DFT results

formula	space group	system	theory	remark	result	experimental value
Pca2₁ HfO2 with 6.25% Er on cation sites, compensated by vacancies on 1.56% of O sites	-	stress-free, one quasi-random Hf30Er2O63 cell	LDA	not checked against measurements	a 5.193 Å; lattice constant b 4.991 Å; c-axis length 5.024 Å	-
wurtzite AlN carrying Zn on the cation sublattice at 4.17% site occupancy and O on the anion sublattice at 4.17% site occupancy	-	stress-free, one quasi-random Al46Zn2N46O2 cell	PBEsol	not checked against measurements	a 3.117 Å; c-axis length 4.993 Å	-
perovskite SrHfO3 with 1 N and 1 F both substituting for O per 8 formula units	-	lowest arrangement found, stress-free, space group P1, pseudocubic axes a ≤ b ≤ c	PBEsol	not checked against measurements	lattice constant a 4.060 Å; lattice parameter b 4.067 Å; cell length c 4.109 Å; V per formula unit 67.86 Å^3; average inter-octahedral bond angle at the shared anions 156.2 degrees; maximum lattice angle deviation from 90° 0.4 degrees	-
NaCl-type YSb	-	-	RPBE	without dispersion, so weakly bound layers or chains may lie too far apart	lattice constant a 6.263 Å	a = 6.165 Å (single crystal, 293 K, single-crystal X-ray diffraction)
a (110) superlattice of rock-salt MgO and BeO	-	1 and 1 cation planes in turn, stress-free, space group P21, pseudocubic axes a ≤ b	LDA	not checked against measurements; the rock-salt cell is probably only metastable	lattice constant a 4.175 Å; lattice parameter b 4.181 Å; cell length c 4.034 Å; V per formula unit 17.60 Å^3; maximum lattice angle deviation from 90° 2.0 degrees	-
rutile TiO2	-	(100) film strained 25% of the way to the lattice of WO2, space group Pnnm, the ideal rutile cell's axes	r2SCAN+rVV10	not checked against measurements	lattice constant a 4.569 Å; lattice parameter b 4.660 Å; cell length c 2.906 Å; V per formula unit 30.93 Å^3	-
(Ca, Ti)-codoped AlN in the rocksalt structure (12.5% and 12.5% of cation sites, respectively)	-	stress-free, one quasi-random Al36Ca6Ti6N48 cell	PBEsol	not checked against measurements	a 4.184 Å	-
anatase TiO2 with 2 La for Ti and 1 O vacancy in 12 formula units	-	lowest arrangement found, stress-free, space group P1, the ideal anatase cell's axes a ≤ b	PBEsol	not checked against measurements; the anatase cell is partly reconstructed	lattice constant a 3.546 Å; lattice parameter b 3.681 Å; cell length c 11.276 Å; V per formula unit 36.60 Å^3; maximum lattice angle deviation from 90° 4.2 degrees	-
Al0.67Sc0.33N in the NaCl (B1) structure with 6.25% germanium on the metal sites and compensating metal vacancies on 2.08% of them	-	stress-free, one quasi-random Al28Sc16Ge3N48 cell	PBEsol	not checked against measurements	a 4.220 Å	-
(La, F) co-doped anatase TiO2 (2 La_Ti + 2 F_O in 8 f.u.)	-	lowest arrangement found, stress-free, space group P-1, the ideal anatase cell's axes a ≤ b	PBEsol	not checked against measurements; the anatase cell is partly reconstructed	lattice constant a 3.734 Å; lattice parameter b 3.787 Å; cell length c 10.987 Å; V per formula unit 38.45 Å^3; maximum lattice angle deviation from 90° 7.9 degrees	-
wz-AlN:Mg,Ta with 25% Mg and 12.5% Ta as percentages of all cation sites	-	(0001) film at -3% biaxial strain, one quasi-random Al30Mg12Ta6N48 cell	r2SCAN+rVV10	not checked against measurements	a 3.121 Å; c-axis length 5.181 Å	-
Ni3B	Pnma	axes c < a < b	r2SCAN	-	lattice constant a 5.142 Å; lattice parameter b 6.558 Å; unit cell dimension c 4.338 Å	a = 5.227, b = 6.613, c = 4.39 Å (powder XRD, on the paper's own axes)
polar orthorhombic (Pca21) ZrO2 with Sc on 6.25% of the cation sites and compensating vacancies on 1.56% of the O sites	-	(111) film at 0% biaxial strain, one quasi-random Zr30Sc2O63 cell	LDA	not checked against measurements	a 5.199 Å; lattice constant b 5.010 Å; c-axis length 5.049 Å	-
Sc/Nb co-substituted Pca2₁ Hf0.5Zr0.5O2 (Sc on 12.5% of cation sites, Nb on 12.5% of cation sites)	-	stress-free, one quasi-random Hf12Zr12Sc4Nb4O64 cell	r2SCAN	not checked against measurements	a 5.253 Å; lattice constant b 5.021 Å; c-axis length 5.058 Å	-
halite-type Al0.67Sc0.33N with indium replacing 12.5% of the host cations	-	stress-free, one quasi-random Al26Sc16In6N48 cell	LDA	not checked against measurements	a 4.259 Å	-
wz-Al0.75Sc0.25N:Mg,Hf with 8.33% Mg and 8.33% Hf as percentages of all cation sites	-	stress-free, one quasi-random Al28Sc12Hf4Mg4N48 cell	HSE06	not checked against measurements	a 3.300 Å; c-axis length 4.990 Å	-
(Zn, O)-codoped AlN in the layered hexagonal structure (buckling fixed at zero, 8.33% cation and 8.33% anion substitution, respectively)	-	stress-free, one quasi-random Al44Zn4N44O4 cell	LDA	not checked against measurements	a 3.282 Å; c-axis length 4.142 Å	-
La2Al3Ge4	No. 64	axes a < c < b	r2SCAN	-	lattice constant a 6.166 Å; lattice parameter b 15.197 Å; unit cell dimension c 8.003 Å	-
polar orthorhombic (Pca21) HfO2 with Y on 6.25% of the cation sites and compensating vacancies on 1.56% of the O sites	-	(001) film at 0% biaxial strain, one quasi-random Hf30Y2O63 cell	r2SCAN	not checked against measurements	a 5.261 Å; lattice constant b 5.046 Å; c-axis length 5.089 Å	-
wz-AlN:Mg,Sn with 8.33% Mg and 8.33% Sn as percentages of all cation sites	-	stress-free, one quasi-random Al40Mg4Sn4N48 cell	r2SCAN+rVV10	not checked against measurements	a 3.157 Å; c-axis length 5.045 Å	-
wz-AlN:Ga,Y with 4.17% Ga and 4.17% Y as percentages of all cation sites	-	stress-free, one quasi-random Al44Ga2Y2N48 cell	r2SCAN	not checked against measurements	a 3.141 Å; c-axis length 5.018 Å	-
zinc blende GaN	-	stress-free	PBEsol	-	a 4.498 Å	-
Y/Ta co-substituted Pca2₁ HfO2 (Y on 6.25% of cation sites, Ta on 6.25% of cation sites)	-	(001) film at -2% biaxial strain, one quasi-random Hf28Y2Ta2O64 cell	PBEsol	not checked against measurements	a 5.130 Å; lattice constant b 4.929 Å; c-axis length 5.124 Å	-
(Be, Hf) co-doped layered hexagonal AlN with 4.17% Be and 4.17% Hf on the cation sites, layers held flat	-	stress-free, one quasi-random Al44Be2Hf2N48 cell	r2SCAN+rVV10	not checked against measurements	a 3.294 Å; c-axis length 4.178 Å	-